Crystal, Symmetry, Method, Remark, Atomic volume [Å³ per atom], expt.
rhombohedral HoCsS2, No. 166, PET-OMat-S+D3(BJ) (machine-learned potential), not the ground state, 28.0, -
zinc-blende GaN, F-43m, PET-MAD-S 1.6 (machine-learned potential), -, 11.4, GaN (P63mc): volume 11.52 Å³/atom (diffraction)
cubic AuZn2, No. 225, PBEsol, -, 17.9, -
orthorhombic ordered Sr0.5Ca0.5Ir, No. 26, PET-OMAD-S (machine-learned potential), -, 25.6, -